Computed values

crystal & symmetry & system & method & result & expt. \\
\hline
HfTiS$_2$Se$_2$ & - & two-dimensional (2D) nanosheet & HSE03 & calculated E$_{gap}$ 0.72 eV & - \\
FeCo4Ni & P3m1 & +1% biaxial strain in the (0001) plane, other dimensions held & r²SCAN & total magnetic moment per atom 1.72 μB per atom & - \\
Te-I & - & - & PBE+D3(BJ) & K$_0$ 37 GPa & bulk modulus = 19.4 GPa (trigonal chain structure, high-pressure x-ray diffraction) \\
AuCu3-type YIn$_3$ & - & - & optB88-vdW & density of states N(E) averaged over approximately E$_F$ ± 0.2 eV 0.464 states/eV per atom; Voigt–Reuss–Hill shear modulus 24.01 GPa; Hill Young's modulus E$_H$ 62.92 GPa; C11 84.85 GPa; C12 40.47 GPa; C44 25.31 GPa & - \\
Sc$_2$AlInN$_4$ & Pmm2 & (001) biaxial strain, ε = -0.8% & PBE & calculated E$_{gap}$ 1.22 eV & - \\
B$_2$AlAs$_3$ & Imm2 & - & LDA (VWN) & electron effective mass 0.34 m0 & - \\
SrCa3Zn2N4 & Amm2 & +0.75% biaxial strain in the (001) plane & HSE06@PBE & calculated E$_{gap}$ 1.77 eV & - \\
SbO$_2$ & Fm-3m & - & SevenNet-l3i5 (machine-learned potential) & total energy with respect to the C2/c structure 380.9 meV atom⁻¹ & - \\